Computed values

compound & symmetry & case & experiment & theory & remark & result \\
\hline
RbBr & R3m & on the lattice of RbCl & - & r²SCAN & - & hole effective mass (harmonic mean over directions) 1.286 mₑ \\
AuCu5Sn6 & C2/m & - & - & optB88-vdW & - & DOS within ~0.4 eV of EF 0.356 states/eV per atom \\
Ca₂Pb₄Se₃S₃ & P2/m & - & - & LDA & - & volume 25.2 Å3/atom \\
Pb₄SnSe₅ & R3̄m & - & - & GW (G0W0@r2SCAN) & - & calculated Eg 0.39 eV \\
TiTaMoCo & F4̄3m & - & - & EAM (force field) & without LO-TO splitting & highest-frequency Γ mode without LO–TO splitting 246 cm^-1 \\
Nb₂TaSiGe₅ & C2 & biaxial ε∥ = -1.2%, (001) plane & - & r²SCAN & - & total energy per atom referenced to zero strain 5.283 meV per atom; average of the two in-plane principal stresses (tension taken as positive) -4.583 GPa \\
C6H16Al2Cl4N2 & P-1 & -1% uniaxial strain along [010] & - & rVV10 & - & volume 11.0 Å3/atom \\
Mg₂CrTaN₄ & P2/m & +0.75% strain applied along the [100] axis & - & GGA-PBEsol & - & total magnetic moment per atom 0.00 μ_B/atom \\
MgAg₅ & P6̄2m & - & - & GGA-PBEsol & - & calculated Eg 0.00 eV \\
CrPt5 & P4/mmm & - & - & r²SCAN & - & DOS within ~0.2 eV of EF 1.084 states/eV per atom; degree of spin polarisation around EF 40.89 %; maximum spin magnetic moment on a single atom 2.909 μB \\
Na₂InGaSe₄ & I4̄ & - & - & r²SCAN & - & ΔHf -1.01 eV atom⁻¹ \\
Al₆AsP₅ & Cm & +2% strain along [001], no Poisson relaxation & - & r²SCAN & - & hole effective mass (harmonic mean over directions) 0.351 mₑ; total energy per atom referenced to zero strain 4.171 meV per atom; uniaxial stress (tension positive) 3.196 GPa \\
Mo2PtS6 & C2/m & at 6 GPa & - & HSE06+D3(BJ) & - & DOS within ~0.2 eV of EF 0.208 states/eV per atom \\
Pb₃STe₂ & Immm & - & - & r²SCAN & - & volume 32.1 Å3/atom \\
InAsS₄ & I4̄ & - & - & SCAN+rVV10 & - & conduction-band effective mass 0.83 mₑ \\
C2Cl4N3P & Cmcm & at 1 GPa & - & r2SCAN+D3(BJ) & - & calculated Eg 3.87 eV \\
Tl₂TaSCl₅ & I4mm & - & - & LAK & - & hole effective mass (harmonic mean over directions) 1.372 mₑ \\
LaAg₂AlPb & P4/mmm & - & - & GGA-PBEsol & - & volume 23.1 Å3/atom \\
ScIrRu₂ & P4/mmm & - & - & MACE-MPA-0 (machine-learned potential) & - & ΔHf -0.25 eV atom⁻¹ \\
LaGaB₂O₆ & R3̄ & constrained to the YGaB₂O₆ lattice & - & GGA-PBEsol & - & incompressibility 212 GPa \\
Pt₂CuZn & Pmmm & - & - & LDA & - & DOS within ~0.2 eV of EF 0.356 states/eV per atom; average Fermi velocity 7.172 10⁵ m/s \\
ZnCu2Al2Te6 & P1 & - & - & GGA-PBEsol & - & volume 27.7 Å3/atom \\
HfTaAl & P6₃/mmc & - & - & MACE-MPA-0 (machine-learned potential) & without LO-TO splitting & highest-frequency Γ mode without LO–TO splitting 324 cm^-1 \\
Mn₃PtN & P4̄m2 & - & - & r²SCAN & - & transverse elastic wave velocity in the polycrystal 2.816 km s⁻¹; Debye temperature from elastic constants 401.7 K \\
WPd₄Ag & Pmmm & - & - & MACE-MPA-0 (machine-learned potential) & - & incompressibility 163 GPa \\
hcp Co & P63/mmc & spins parallel & Co (P63/mmc): ordered moment = 1.71 μB (powder, for Co) & HSE06 & - & DOS within ~0.4 eV of EF 0.502 states/eV per atom; degree of spin polarisation around EF -65.19 %; maximum spin magnetic moment on a single atom 1.813 μB \\
CoPd₄Ni₂Ag & P4mm & - & - & MACE-MPA-0 (machine-learned potential) & - & frequency of the lowest Γ-point optical mode (negative values denote imaginary frequencies) 57.15 cm^-1 \\
Li₃VO₄ & I4̄2m & - & - & PET-OMat-S (machine-learned potential) & - & arithmetic mean of the Voigt and Reuss shear moduli 38.71 GPa; Young's modulus (Voigt–Reuss–Hill average) 96.83 GPa; C11 99.81 GPa; C12 43.73 GPa; C13 48.89 GPa; C33 99.92 GPa \\
NpO₂F₂ & R3̄m & +3% strain applied along the [112̄0] axis & - & HISS & - & maximum spin magnetic moment on a single atom 0.822 μB \\
In₄Al₂Sb₃As₃ & P4̄m2 & biaxial ε∥ = +2.4%, (001) plane & - & HSE06 & - & calculated Eg 0.29 eV \\
C15H10O2 & P-1 & - & - & GW (G0W0@PBEsol) & - & calculated direct band gap 3.610 eV \\
BaHfPb₂O₆ & P4mm & - & - & optPBE-vdW & - & volume 15.6 Å3/atom \\